Calculated properties

1. ordered W₀.₂₅Mo₀.₇₅Te₂ (Pmm2, no. 25), +0.8% biaxial strain in the (010) plane: rev-vdW-DF2 mh* (harmonic average over directions) 1.401 mₑ, elastic strain energy 1.421 meV/atom, mean in-plane stress σ∥ (positive = tensile) 1.173 GPa
2. cubic SrTiO3 (Pm-3m), +1% biaxial strain in the (001) plane: HSE06 theoretical band gap 3.13 eV [experiment: unstrained SrTiO3 (perovskite, Pm-3m): band gap = 3.25 eV (ellipsometry)]
3. ordered NiSi₀.₂₅Ge₀.₇₅ (Pm, no. 6), -2% biaxial strain in the (001) plane: PBE D(E) averaged from about 0.2 eV below to about 0.2 eV above EF 0.322 states/eV per atom, mean in-plane stress σ∥ (positive = tensile) -5.155 GPa
4. NaCl-type SmO: PBE (remark: without LO-TO splitting) highest phonon wavenumber at q = 0 (without LO–TO splitting) 268 cm⁻¹
5. ordered CdSn₀.₅Ge₀.₅As₂ (P1, no. 1): PET-OMat-S (machine-learned potential) isotropic aggregate VS 1.899 km/s, Debye temperature (elastic) 207.8 K
6. cubic perovskite CsGeI₃: r2SCAN average electron effective mass 0.10 mₑ
7. TaW (Cmmm, no. 65): PBE D(E) averaged from about 0.2 eV below to about 0.2 eV above EF 0.759 states/eV per atom, mean magnitude of the group velocity on the Fermi surface 6.318 10⁵ m/s, relative energy E_rel (reference: Amm2 structure) 8.40 meV/atom
8. ferroelectric orthorhombic HfO₂, at 9 GPa: r2SCAN theoretical band gap 5.06 eV [experiment: HfO2 (phase not stated) at ambient pressure: band gap = 5.6 eV]